Calculated properties

ScZn4 (I4/mmm) / r²SCAN / volume 16.4 Å³/atom
Li4WO5 (P-1) / HSE / calculated least direct gap 5.10 eV / calculated band gap with spin-orbit coupling 5.02 eV / calculated least direct gap with spin-orbit coupling 5.05 eV; vs experiment: band gap 4.12 eV (powder, UV-Vis diffuse reflectance)
BaZrO3 (R-3c) / r²SCAN / bulk over shear modulus 1.65 / longitudinal sound speed 6.74 km/s / transverse sound speed 3.91 km/s / mean sound speed 4.33 km/s / Debye temperature 525 K / minimum lattice thermal conductivity 1.3 W/(m K); vs experiment: BaZrO3 (Pm-3m): Debye temperature 544 K (from elastic constants, ultrasonic pulse echo)
La2CoCuC (P4/mmm) / r²SCAN / electrons per atom (filled shells, Cu 3d) 9.7 / band centre from the Fermi level (filled shells, Cu 3d) -2.92 eV / electrons per atom (filled shells, C 2p) 3.3 / band centre from the Fermi level (filled shells, C 2p) -3.08 eV
SrPdSi (P21/c) / r²SCAN / absorption of a small sphere in water (400 to 700 nm) 24 μm²/μm³ / absorption of a small sphere in water (700 to 1350 nm) 6.0 μm²/μm³
tetragonal ScMnPt2 intermetallic (I4/mmm) / r²SCAN / absorption of a small sphere in water (400 to 700 nm) 17 μm²/μm³ / absorption of a small sphere in water (700 to 1350 nm) 5.2 μm²/μm³
RuPtGa2 (P4/mmm) / r²SCAN / electrons per atom (filled shells, Ga 4p) 2.1 / band centre from the Fermi level (filled shells, Ga 4p) -4.84 eV
tetragonal zirconium iron silicide ZrFe2Si2 (I4/mmm) / r²SCAN / log moment slope with log volume 0.76 / hydrostatic bulk modulus 160 GPa
hexagonal cesium tantalum phosphide Cs6TaP4 (P63mc) / r2SCAN+rVV10 / calculated band gap with spin-orbit coupling 0.00 eV
tetragonal sodium cobalt nickel arsenide NaCoNiAs2 (I-4m2) / r²SCAN / energy of formation -0.35 eV/atom
tetragonal Ba2NpSbS6 (P4/mmm) / r2SCAN+rVV10 / nearest neighbours (Sb–S) 2.54 Å / nearest neighbours (Np–S) 2.57 Å / nearest neighbours (Ba–S) 3.53 Å
orthorhombic strontium manganese nitride SrMnN2 (Cmce) / r²SCAN / density 4.95 g/cm³